Simulation summary

crystal	space group	theory	volume [Å³/atom]	experimental value
tetragonal MnAu4	I4/m	DFT-PBE	17.3	-
tetragonal Cr2Pd4Ge	I4/mmm	DFT-PBE	15.6	-
orthorhombic LaSnGe	Cmcm	DFT-r2SCAN	27.6	-
orthorhombic Cs2LiRuO4	Cmc21	DFT-r2SCAN	19.4	-
TiW4	I4/mmm	DFT-PBE	16.1	-
cubic NbAu2Zn	Fm-3m	DFT-r2SCAN	16.9	-
orthorhombic ordered Cs0.75Li0.25Pb	Cmcm	DFT-PBE	49.1	-
Li2BaHfGe2O8	P-3	DFT-HSE06	12.4	-
orthorhombic HgPt3O4	Cmmm	DFT-r2SCAN	13.9	-
rhombohedral Ta2CN	R-3m	DFT-r2SCAN	11.0	-
tetragonal PdF2	I41/amd	DFT-r2SCAN	15.0	PdF2 (P42/mnm): volume = 13.64 Å³/atom (diffraction)
NaLi2AlF6	Iba2	PBE0	11.1	-